compound & space group & experiment & theory & remark & result \\
\hline
Li4Fe5(PO4)6 & P-1 & - & r²SCAN & - & largest atomic magnetic moment 3.91 Bohr magnetons; magnetic polarization J 0.11 T; min(E_non-FM) − EFM -18 meV per magnetic atom \\
Fe3Ba4GeO12 & Im-3 & - & GGA-PBE & - & magnetization M 0.60 μB/atom \\
lutetium oxybromide (LuOBr) & Pmmn & - & r²SCAN & - & magnetization M 0.00 μB/atom \\
TiCoF6 & R-3 & - & r²SCAN & - & enthalpy of formation -3.15 eV atom⁻¹ \\
mercury(II) molybdate (HgMoO4) & C2/c & - & r²SCAN & - & crystallographic density Dx 7.24 g/cm3; decomposition energy ΔEd (compound minus competing phases) -63 meV atom⁻¹; cohesive energy 4.49 eV atom⁻¹ \\
VCdF4 & P2_1/c & - & r²SCAN+U & the magnetic order is undecided & largest atomic magnetic moment 2.28 Bohr magnetons; magnetic polarization J 0.42 T; min(E_non-FM) − EFM 0.0 meV per magnetic atom \\
Mn2NiAu2 & I4/mmm & - & r²SCAN & - & magnetization M 0.00 μB/atom \\
cadmium antimonide (CdSb) & Pbca & - & r²SCAN+rVV10 & - & magnetization M 0.00 μB/atom \\
OsLi6RbO6 & R-3m & - & r²SCAN & - & magnetization M 0.00 μB/atom \\
Tl2PbSe2O8 & R-3m & - & r²SCAN+rVV10 & - & enthalpy of formation -1.02 eV atom⁻¹ \\
NiTa4P & P4/mcc & - & r²SCAN & - & B0 235 GPa \\
NbEuB4 & Cmmm & - & r²SCAN & - & largest atomic magnetic moment 6.42 Bohr magnetons; magnetic polarization J 0.00 T; magnitude of the spin polarisation P at the Fermi energy 0.0 %; min(E_non-FM) − EFM -5 meV per magnetic atom \\
BiBaF6 & C2 & - & DD-RSH-CAM with spin-orbit coupling & - & calculated smallest vertical gap relative to the band gap Eg, both from DD-RSH-CAM 0.05 eV \\
cubic rubidium antimonide & - & band gap = 1.0 eV (β) & HSE06 & - & calculated bandgap energy 1.10 eV \\
VAg2KS4 & Ama2 & - & HSE06 & - & calculated min. direct gap 1.96 eV \\
Co2YP2 & I4/mmm & - & r²SCAN & - & magnetization M 0.00 μB/atom \\
chalcopyrite lithium aluminum telluride & - & - & r²SCAN+rVV10 & - & mean atomic volume 29.8 Å³/atom \\
GaKCs2F6 & Fm-3m & - & r²SCAN0 & - & calculated bandgap energy 10.14 eV \\
As8S14 & P-1 & - & r²SCAN+D4 & - & crystallographic density Dx 2.81 g/cm3; decomposition energy ΔEd (compound minus competing phases) 132 meV atom⁻¹ \\
RuYPb2O6 & C2/m & - & r²SCAN & - & calculated bandgap energy 0.54 eV \\
Cu3CrF12 & R-3c & - & r²SCAN+U & - & magnetization M 0.00 μB/atom \\
Fe4YbGe2 & P4_2/mnm & - & r²SCAN & - & crystallographic density Dx 8.48 g/cm3; decomposition energy ΔEd (compound minus competing phases) 75 meV atom⁻¹; cohesive energy 4.27 eV atom⁻¹; total DOS at the Fermi energy 0.70 per eV per atom \\
PaAgF6 & R-3m & - & r²SCAN & - & crystallographic density Dx 5.96 g/cm3; decomposition energy ΔEd (compound minus competing phases) 66 meV atom⁻¹; cohesive energy 5.07 eV atom⁻¹ \\
Mn3Fe2Co & P3m1 & - & r²SCAN & - & magnetization M 0.05 μB/atom \\
Cr3Li4F12 & C2 & - & r²SCAN+U & the magnetic order is undecided & magnetization M 0.53 μB/atom \\
cesium calcium chloride (CsCaCl3) & I4/mcm & - & r²SCAN+rVV10 & - & magnetization M 0.00 μB/atom \\
PdK2Br3F & Amm2 & - & DD-r²SCANH with spin-orbit coupling & - & calculated bandgap energy 3.65 eV \\
barium hexafluorozirconate (BaZrF6) & Fm-3m & - & r²SCAN & - & crystallographic density Dx 2.90 g/cm3; decomposition energy ΔEd (compound minus competing phases) 82 meV atom⁻¹; cohesive energy 5.72 eV atom⁻¹ \\
Cs2SbICl6 & Fm-3m & - & HSE06 & - & calculated bandgap energy 0.60 eV \\
manganese monoboride (MnB) & I4_1/amd & MnB (Pnma): saturation moment per atom = 0.96 μB & GGA-PBE & - & largest atomic magnetic moment 1.65 Bohr magnetons; magnetic polarization J 1.17 T; magnitude of the spin polarisation P at the Fermi energy 26 %; min(E_non-FM) − EFM 2 meV per magnetic atom \\
GaV4S8 & R3m & ordered moment = 0.22 μB (rhombohedral lacunar spinel, for V, 1.5 K, powder neutron diffraction), saturation moment per atom = 0.06769 μB (rhombohedral lacunar spinel, 1.5 K, powder neutron diffraction) & GGA-PBE & - & largest atomic magnetic moment 1.09 Bohr magnetons; magnetic polarization J 0.00 T; min(E_non-FM) − EFM 0.0 meV per magnetic atom \\
TcReBa2O6 & Fm-3m & - & HSE06 & - & calculated min. direct gap 2.15 eV; crystallographic density Dx 8.34 g/cm3 \\